Simulation summary

crystal; symmetry; case; method; remark; result; measured
Mg3Nb2O8; I41/a; -; r²SCAN; without LO-TO splitting; highest zone-center phonon frequency 859 cm⁻¹; -
CuNb₂Si₂; #71; (121) face; r²SCAN+rVV10; -; work function 4.40 eV; -
InMg₂N₄P; #31; temperature: 300; HSE; -; lattice thermal conductivity along c at 300 K by the Boltzmann equation in HSE06 32.69 W/(m K); -
CrTaO4; I41md; -; HSE; -; calculated band gap 4.00 eV; CrTaO4 (alloy, P42/mnm): band gap 2.82 eV (UV-vis diffuse reflectance)